Calculated properties

orthorhombic YTaSe4 (Cmc21), at 1.5 GPa | r2SCAN (remark: doubtful: it relaxed to a cell whose proportions differ from the given one's by over 8%) | calculated band gap 0.79 eV
Zr$_{3}$Sn (Fm$\bar{3}$m), +1.5% axial strain in the [111] direction | r2SCAN | calculated band gap 0.00 eV; vs measured: unstrained Zr3Sn (A15, Pm-3n): band gap 0 eV (a metal, no gap)
SrCaO$_{2}$ (R$\bar{3}$m), -2.4% axial strain in the [0001] direction | HSE06+D4 | calculated band gap 4.89 eV
Pt2Ni2GeSi3 (P4mm), +2% biaxial strain in the (001) plane, other dimensions held | PBE | calculated band gap 0.00 eV
CoFe2Ni (Cmmm) | PBE | calculated band gap 0.00 eV
Mg$_{2}$SSe (P$\bar{4}$m2) | GW (G₀W₀@PBEsol) | calculated band gap 4.19 eV
InGa$_{2}$P$_{3}$ (Cmc2$_{1}$), +2% axial strain in the [100] direction | HSE06@PBE | calculated band gap 1.73 eV
RuGe (Pm$\bar{3}$m), -2.4% axial strain in the [001] direction | PBE | calculated band gap 0.00 eV; vs measured: unstrained RuGe (B20 cubic, P213): band gap 0.15 eV (ceramic, electrical resistivity)
In$_{2}$Pd$_{3}$Ge (R$\bar{3}$m) | LDA | calculated band gap 0.00 eV
RuNi3 (Pmmn) | PBE | calculated band gap 0.00 eV
rutile tin dioxide, P = 12 GPa | PBE0@PBE | calculated band gap 4.09 eV; vs measured: SnO2 (tetragonal, P42/mnm) at ambient pressure: band gap 3.6 eV
silicon carbide (P3m1) | GW (G₀W₀@PBE) | calculated band gap 2.59 eV; vs measured: SiC (4-layer polytype, P63mc): band gap 3.27 eV (optical)